Simulation summary

## monoclinic C₁₀H₈BrN₃O₂ [P2₁/m]
LDA results
calculated band gap: 2.3 eV

## Rh2NiAl4 [R-3m], -4.5% biaxial strain in the (0001) plane
r2SCAN results
calculated band gap: 0.0 eV

## monoclinic Ba₂BiO₆Ta [C2/m]
PBE0 results
calculated band gap: 4.2 eV
lab value: Ba2BiO6Ta (R-3): band gap = 3.2 eV (film, 40 nm, optical absorption)

## tetragonal BaSn₃Zn [I4mm]
PBEsol results
calculated band gap: 0.0 eV

## thortveitite (Sc2Si2O7) [C2/m], at 10 GPa
TASK results
calculated band gap: 6.0 eV

## Ca3SeO6 [R-3]
DD-r2SCANH results
calculated band gap: 6.3 eV

## hexagonal Cu₁₅Pd [P6̄m2]
HSE06 results
calculated band gap: 0.0 eV

## LuCu6Se8 [Fm-3m]
PBEsol results
calculated band gap: 0.0 eV

## orthorhombic SrZrO₃ (strontium zirconate) [Pnma], uniaxial strain ε = -1.2% along [100]
LDA results
calculated band gap: 3.6 eV

## monoclinic AuPTe [Cm], uniaxial strain ε = -1.2% along [010]
HSE06 results
calculated band gap: 0.0 eV

## trigonal Mo₃S₇TeV [P3m1]
r2SCAN+D3(BJ) results
calculated band gap: 0.0 eV

## tetragonal Nb₄W₅ [I4/mmm], uniaxial [110] strain of +3.6%, laterally clamped
vdW-DF2 results
calculated band gap: 0.0 eV

## trigonal AsGa₂In₄P₅ [P3m1], uniaxial strain ε = +1.5% along [11̄00]
evGW0@r2SCAN results
calculated band gap: 0.9 eV

## triclinic Ag₄Cr [P1̄], in the unit cell of CrPt₄
PBEsol results
calculated band gap: 0.0 eV

## CaMgSb [I4/mmm], -3% uniaxial strain along [001], other dimensions held
PBEsol results
calculated band gap: 0.0 eV

## Hf5S4Se6 [C2/m]
r2SCAN0 results
calculated band gap: 2.2 eV
lab value: HfS0.8Se1.2 (alloy, CdI2-type layered hexagonal, P-3m1): band gap = 1.54 eV (300 K, optical absorption)

## Cs3Rb2CuBiSb [R3m], at 4 GPa
PBEsol results
calculated band gap: 1.0 eV

## GeF4 [C2/c]
B3LYP results
calculated band gap: 8.4 eV

## trigonal Hf₃Se₉TeTi₂ [P3m1]
r2SCAN+rVV10 results
calculated band gap: 0.0 eV

## LiGaS2 [Pmn21]
PBE0 results
calculated band gap: 3.3 eV
lab value: LiGaS2 (Pna21): band gap = 4.15 eV

## hexagonal CuGa₂Hf₆ [P6̄2m]
HSE06 results
calculated band gap: 0.0 eV

## VSe [Cmcm], +3% uniaxial strain along [010], other dimensions held
LDA+U results
calculated band gap: 1.8 eV

## orthorhombic Ge₃Os₄Si₃ [C222]
PBEsol results
calculated band gap: 0.7 eV

## orthorhombic Cu₃MnNiPd₄ [Fmm2], pressure: 2 GPa
HSE06 results
calculated band gap: 0.0 eV